α-quartz SiO2 (P3221) / evGW0 from r2SCAN / evGW0 direct band gap 10.46 eV; vs lab value: SiO2 (P42/mnm): optical gap = 8.75 eV (single crystal, 290 K, optical absorption threshold)
Ir6Sn5B2 (P-62m), (11-20) surface / DFT-r2SCAN / surface energy 1.21 J/m2
TiN on nitride planes Al·Al·Al·Al·Al·Al·Al·Al·Al·Al·Al on GaN at +0% strain, In in channel plane 4 / LDA (remark: planes in order from the GaN) / areal carrier density 26.5 10¹²/cm² / mean barrier height ⟨Φ$_{B}$⟩ 1.98 eV / min. buckling of a nitride atomic layer 0.54 angstrom / depth of the channel electron gas 7.42 angstrom / energy spacing of the quantised sub-bands 1.01 eV
Pb$_{2}$Pt$_{2}$Ac (I4/mmm) / DFT-PBE / ρ 13.16 g/cm^3 / energy above the convex hull of competing phases 39 meV per atom / cohesion energy 4.69 eV/atom / Fermi-level density of states 0.60 per eV per atom
(100) B2 AuY surface (Pm-3m) / DFT-PBE / surface energy 1.10 J/m2
AlPtLi$_{2}$ (F-43m) / r2SCAN+rVV10 / formation energy from the elements -0.69 eV/atom
(100) phase II PCl$_{5}$ surface / r2SCAN+rVV10 / semilocal IP 6.75 eV / E$_{vac}$ − E$_{CBM}$ (semilocal DFT) 4.43 eV
NaBS$_{2}$ (R-3c) / DFT-r2SCAN / atomic volume 20.5 A^3/atom; vs lab value: volume = 20.65 Å³/atom (diffraction)